GGA-PBEsol gives MoRu (P-3m1) (remark: doubtful: it includes the strain energy of another functional's geometry) a ΔEf of 0.1 eV atom⁻¹.
rev-vdW-DF2 gives Sn2PI (Pmc21) (-0.75% biaxial strain in the (100) plane) a unit-cell parameter a of 4.108 angstrom, a b of 5.036 angstrom, a c of 11.95 angstrom, a calculated density of 5.310 g/cm³, an avg. NN distance rNN of 2.733 angstrom and a minimum first-shell distance around Sn of 2.535 angstrom.
LDA gives Sc5In2N7 (scandium indium nitride) (R-3m) (remark: doubtful: the gap is so narrow that the bands may be inverted) a harmonic mean of the directional hole effective masses of 0.430 mₑ.
PET-MAD-S 1.6+D3(BJ) (machine-learned potential) gives InGa2AlSe4 (P3m1) a mean atomic volume of 26 Å³ per atom.
mBJ predicts that BaCu2O2 (I41/amd) (-3% biaxial strain in the (100) plane) has an electron effective mass of 0.40 mₑ.
PET-OMat-S (machine-learned potential) predicts that LaInN2 (lanthanum indium nitride) (P4/mmm) (at 3 GPa) has a mean atomic volume of 16 Å³ per atom.
GGA-PBE predicts that TiHfSe4 (titanium hafnium selenide) (Imma) has a lowest zone-center optical phonon frequency (negative if imaginary) of -81.43 cm-1.
PET-OMAD-S (machine-learned potential) predicts that a 2D sheet of HfZrSn2Se8 (hafnium zirconium tin selenide) (+3% biaxial strain in its plane) has a strain-induced change in total energy of 15.21 meV atom⁻¹ and an avg. in-plane σ2D (tension > 0) of 1.836 N/m.
GGA-PBEsol predicts that Nb3Ta3PtAl intermetallic (R3) has a ΔEf of -0.3 eV atom⁻¹.
GW (G₀W₀@PBE) predicts that SnSiO4 (Cmmm) (-0.5% biaxial strain in the (001) plane) has a computed E_gap of 4.3 eV.
HSE predicts that FeSi-type osmium monosilicide has a computed E_gap of 1.1 eV. As measured, it has a band gap of 0.34 eV (cubic FeSi type, 300 K).
r2SCAN+D4 gives H2CdO2 (P-3m1) a compression modulus of 55 GPa. Experimentally, H2CdO2 (P-3m1) has a bulk modulus of 37.6 GPa (powder, 300 K, X-ray diffraction in a diamond anvil cell).
GGA-PBEsol gives FePt2Ni (Cmmm) (+2% biaxial strain in the (001) plane, other dimensions held) a net magnetization of 0.0 μ_B/atom.
HSE06@PBE predicts that Ga5AlAs6 (C222) (-1% biaxial strain in the (001) plane) has a computed E_gap of 1.1 eV.
GGA-PBEsol predicts that GaAlP2 (gallium aluminum phosphide) (P3m1) has a ΔEf of -0.5 eV atom⁻¹.
GGA-PBEsol predicts that BiAlO3 (bismuth aluminum oxide) (P4mm) has an energy per atom referenced to the Pm-3m structure of -45.58 meV atom⁻¹.
HSE predicts that a 2D sheet of AlN (aluminium nitride) (-1.6% biaxial strain in its plane) has a computed minimum direct energy gap of 4.911 eV.
PET-OMAD-S (machine-learned potential) gives Lu3ZrP4 (lutetium zirconium phosphide) (Pm-3m) a ΔEf of -1.4 eV atom⁻¹.
PBE+D3(BJ) gives MoSeTe (P-6m2) (+0.5% biaxial strain in the (0001) plane) a strain along the (0001) plane normal of -0.217 %.
CHGNet 0.3.0 (machine-learned potential) predicts that InGa3O6 (indium gallium oxide) (Cm) (+3.6% biaxial strain in the (100) plane) has a strain-induced change in total energy of 11.61 meV atom⁻¹ and an average in-plane stress (tensile positive) of 0.912 GPa.
SevenNet-0 (machine-learned potential) predicts that BiInO2S (I4mm) has a mean atomic volume of 17 Å³ per atom.
GGA-PBE predicts that Sc3AlO6 (R3) has a calculated density of 3.867 g/cm³, an avg. NN distance rNN of 1.990 angstrom, a unit-cell parameter a of 5.238 angstrom, a c of 13.98 angstrom and a mean Al-site bond distance (CN = 6) of 1.964 angstrom.
GGA-PBEsol predicts that GeSi3O8 (P-4) (+1.5% biaxial strain in the (001) plane, other dimensions held) has a strain-induced change in total energy of 1.047 meV atom⁻¹ and an average in-plane stress (tensile positive) of 0.754 GPa.
SevenNet-0+D3(BJ) (machine-learned potential) gives NaMgHI2 (P2/m) (remark: without LO-TO splitting) a highest optical phonon frequency at Γ of 1760 cm-1.
GGA-PBE predicts that Ge5S2Se3 (Immm) (at 1 GPa) has a mean atomic volume of 22 Å³ per atom.
GGA-PBE predicts that Y2InN3 (yttrium indium nitride) (Immm) has a lowest zone-center optical phonon frequency (negative if imaginary) of 97.48 cm-1.
RPBE gives a 2D sheet of Ge2SbAlS5 (+1.6% biaxial strain in its plane) (remark: doubtful) an EA of 4.1 eV.
GGA-PBEsol gives Ba3HfTi2O9 (barium hafnium titanium oxide) (P4/mmm) (at 3 GPa) a mean atomic volume of 13 Å³ per atom.
PBEsol0 gives Sn2GeSi (R3m) a computed E_gap of 1.0 eV.
GGA-PBEsol predicts that Li2PdBr4 (lithium tetrabromopalladate) (P4/mmm) has a mean atomic volume of 25 Å³ per atom.
rev-vdW-DF2 predicts that h-boron nitride (+3% uniaxial strain along [1-100]) has a mean atomic volume of 9 Å³ per atom. In experiments on unstrained BN (P63/mmc), the volume is 9.04 Å³/atom (diffraction).
LAK gives VO2 (vanadium(IV) oxide) (I4/m) (at 15 GPa) a net magnetization of 0.3 μ_B/atom.